Calculated properties

Task: estimate the RPBE result for CsGaOSe (Pmm2).
Answer: calculated electronic band gap 0.00 eV

Q: What does PET-OMat-S (machine-learned potential) give for HgCd₃S₂Te₂ (P3m1)?
A: The compression modulus is 40 GPa.

Q: What does PBEsol give for InGa₃Al₂P₆ (P3m1)?
A: The atomic volume is 21.0 A^3/atom.

Q: What does PBEsol give for TiVGe₄ (F222) ((001)-plane biaxial strain: -0.8%)?
A: The density of states within about 0.2 eV of the Fermi energy is 0.404 states/eV per atom and the half-trace of the in-plane stress tensor (compression negative) is -2.013 GPa.

Task: estimate the PET-OMat-S+D3(BJ) (machine-learned potential) result for Ga2AlSbAs2 (P3m1) (-1% uniaxial strain along [11-20]).
Answer: lowest Γ-point phonon frequency excluding acoustic modes (imaginary reported as negative) 45.62 cm-1

Q: What does LAK give for Fe2Mn (I4/mmm) (-3% uniaxial strain along [110]) (remark: doubtful)?
A: The atomic volume is 14.0 A^3/atom.

Task: estimate the PBE result for ZrTi₃Si₃Ge (Pm).
Answer: density of states within about 0.2 eV of the Fermi energy 0.307 states/eV per atom

Task: estimate the GLLB-SC result for InGaCl₂Br₂ (C2/m) (biaxially strained by +2% in the (100) plane, cell otherwise fixed).
Answer: calculated Eg (direct) 3.009 eV

Q: What does GFN1-xTB (tight binding) give for GaAlP₂ (P4̄m2) (+1.6% [100] uniaxial strain)?
A: The atomic volume is 22.1 A^3/atom.

Q: What does PET-OMAD-S (machine-learned potential) give for magnesium germanium nitride (P3m1) ((0001)-plane biaxial strain: +3%)?
A: The lowest Γ-point phonon frequency excluding acoustic modes (imaginary reported as negative) is 169.0 cm-1.

Task: estimate the PBE result for Zr₃O (R32).
Answer: crystallographic density Dx 6.665 g cm⁻³, ⟨dNN⟩ 2.273 Å, unit-cell parameter a 5.654 Å, unit-cell parameter c 31.28 Å and min. NN distance for Zr 2.272 Å

Task: estimate the revTPSS result for TiSiC2 (P3m1) (on the lattice of ZrSiC2).
Answer: calculated electronic band gap 0.62 eV

Q: What does rVV10 give for ZrPtS₄ (C2/m) (-0.8% [001] uniaxial strain)?
A: The directional harmonic mean hole mass ⟨1/mh*⟩⁻¹ is 0.899 m_e, the strain energy is 0.390 meV/atom and the applied uniaxial stress (σ > 0 for tension) is -0.685 GPa.

Q: What does PBE give for Ga₃Al₂BN₆ (P3m1) (lattice parameters set to Sc₃Al₂BN₆ values)?
A: The directional harmonic mean hole mass ⟨1/mh*⟩⁻¹ is 0.462 m_e.

Q: What does PBEsol give for C36 TiCo₂ (-1% [0001] uniaxial strain)?
A: The magnetic moment is 0.18 Bohr magnetons per atom.

Task: estimate the PET-OMat-S+D3(BJ) (machine-learned potential) result for Cd₂Zn₃S₅ (R3m) ((112̄0)-plane biaxial strain: -3%).
Answer: atomic volume 21.0 A^3/atom

Task: estimate the PBE result for Al₃PBiSb (P3m1).
Answer: atomic volume 27.8 A^3/atom

Task: estimate the r2SCAN result for Cd3STe2 (Cm) (-2.4% biaxial strain in the (001) plane).
Answer: calculated electronic band gap 0.63 eV

Task: estimate the PET-OMat-S (machine-learned potential) result for TiRuNi₂Si₈ (Cmmm).
Answer: compression modulus 141 GPa

Task: estimate the optB88-vdW result for potassium metaniobate (Pm3̄m).
Answer: formation energy -2.88 eV/atom
Measurements on KNbO3 (orthorhombic perovskite, Amm2) find a formation enthalpy of -1336 kJ/mol (powder, 298 K, oxide melt solution calorimetry with thermochemical cycle).

Task: estimate the PBE result for a sheet of BiSb3S6.
Answer: ⟨dNN⟩ 2.584 Å, out-of-plane distance between the outermost atoms 6.601 Å, unit-cell parameter a 3.916 Å, b-axis length 7.230 Å and average first-shell bond length around the S site 2.854 Å

Q: What does PET-OMAD-S (machine-learned potential) give for Pb₄MgSe₃Te₂ (R3m)?
A: The lowest Γ-point phonon frequency excluding acoustic modes (imaginary reported as negative) is 32.26 cm-1.

Task: estimate the LDA result for Ir₂Ag₃Cu₁₁ (P3m1).
Answer: crystallographic density Dx 11.66 g cm⁻³, ⟨dNN⟩ 2.526 Å, unit-cell parameter a 2.628 Å, unit-cell parameter c 33.49 Å and mean distance between the iridium site and the 12 closest atoms 2.680 Å

Q: What does PBEsol give for Na₂AuScF₆ (Fm3̄m)?
A: The lowest Γ-point phonon frequency excluding acoustic modes (imaginary reported as negative) is -131.2 cm-1.